Calculated properties

- triclinic C₁₈H₁₆N₂O₄ (P1̄), (100) in-plane biaxial strain of -3%: rVV10 energy relative to the unstrained cell 0.908 meV/atom, mean in-plane stress, positive in tension -0.566 GPa
- brookite titania, (001) in-plane biaxial strain of +1.5%: GFN1-xTB (tight binding) volume 9.8 Å³/atom [experiment: unstrained TiO2 (Pbca): volume 10.72 Å³/atom (diffraction)]
- PuSe (Pm-3m): PBEsol (remark: doubtful: the average over energy may be far from the value at the Fermi level itself, and can even change the other way) density of states within about 0.2 eV of the Fermi level 1.940 states/eV per atom, mean Fermi velocity 0.948 10⁵ m/s
- rhombohedral Mg₄Zn₃O₇ (R3̄m), (0001) in-plane biaxial strain of -3%: rigid-ion Morse (force field) energy relative to the unstrained cell 20.72 meV/atom, mean in-plane stress, positive in tension -12.49 GPa
- Ga2TeS (P4/mmm), at 3 GPa: rSCAN (remark: doubtful) density of states within about 0.2 eV of the Fermi level 0.316 states/eV per atom
- rhombohedral LiAuCl₂ (R3̄m): SevenNet-0 (machine-learned potential) formation energy -1.06 eV/atom
- trigonal Co₂PtCu₄Al₃ (P3m1): MACE-MPA-0 (machine-learned potential) elastic constant C44 40.21 GPa, Poisson's ratio (Hill average) 0.346, longitudinal speed of sound in a polycrystal 4.802 km/s, transverse speed of sound in a polycrystal 2.328 km/s, elastic Debye temperature 321.2 K
- triclinic C₆H₁₁NO₅ (P1): SevenNet-l3i5+D3(BJ) (machine-learned potential) formation energy -0.55 eV/atom
- AgCo5Al6 (Cmmm): PBEsol longitudinal speed of sound in a polycrystal 6.553 km/s, transverse speed of sound in a polycrystal 3.514 km/s, elastic Debye temperature 509.8 K
- tetragonal Sc₄Hf₂TlIn (P4/mmm), (001) biaxial strain, ε_∥ = +1.5%, ε_⊥ = 0: r²SCAN+SOC theoretical band gap 0.00 eV
- Al2O3 (P63/mmc): LC-ωPBE elastic constant C33 428.3 GPa, elastic constant C44 153.1 GPa, Poisson's ratio (Hill average) 0.278, longitudinal speed of sound in a polycrystal 10.43 km/s, transverse speed of sound in a polycrystal 5.781 km/s, elastic Debye temperature 922.6 K [experiment: Al2O3 (R-3c): transverse speed of sound 6.25 km/s (ceramic, AD995 alumina, density 3.88 g/cm3); Al2O3 (phase not stated): Poisson's ratio 0.23 (ceramic, high-density), Debye temperature 923 K (approximate); Al2O3 (α, R-3c): longitudinal speed of sound 11.2 km/s]
- tetragonal Ti₈Co₃Ag (P4/mmm): PET-OMat-S (machine-learned potential) elastic constant C44 65.61 GPa, Poisson's ratio (Hill average) 0.302, longitudinal speed of sound in a polycrystal 5.839 km/s, transverse speed of sound in a polycrystal 3.108 km/s, elastic Debye temperature 418.6 K
- trigonal AgIn₂LaBi₂ (P3̄m1): TASK density of states within about 0.2 eV of the Fermi level 0.529 states/eV per atom
- L12 PtNi₃ (Pm3̄m): PBEsol+SOC magnetic moment 0.55 μB/atom [experiment: saturation moment per atom 0.415 μB (Cu3Au type, 0 K, ordered state)]
- orthorhombic LaTiNO₂ (I2₁2₁2₁), (001) in-plane biaxial strain of +2%: PBEsol electron effective mass 0.94 m_e
- monoclinic Al₂Ga₂S₅Se (C2): SCAN formation energy -0.87 eV/atom
- W3Ag2Ni (P4/mmm), on the lattice of W3Ir2Ni: r2SCAN elastic constant C33 385.3 GPa, elastic constant C44 170.1 GPa, Poisson's ratio (Hill average) 0.364, longitudinal speed of sound in a polycrystal 5.087 km/s, transverse speed of sound in a polycrystal 2.353 km/s, elastic Debye temperature 324.9 K
- tetragonal WTa₅Al₂ (P4̄m2): EAM (force field) bulk modulus 171 GPa
- LaCmBr3Cl3 (P-6), -1.5% uniaxial strain along [11-20]: HSE06 theoretical band gap 5.01 eV
- triclinic C₄H₁₅B₁₁Br₆Sn (P1̄): PBEsol+D3(BJ) electron effective mass 0.99 m_e
- Ni3IrPt4 (I4/mmm): MS0 magnetic moment 0.52 μB/atom
- tetragonal Sr₂InBi₅ (I4/mmm): HSE06 volume 31.5 Å³/atom
- NiAl3 (Pmmm): r2SCAN volume 13.7 Å³/atom
- orthorhombic VWB₄ (Pmmm), uniaxially strained by -2% along [100]: MS-PBEl density of states within about 0.2 eV of the Fermi level 0.418 states/eV per atom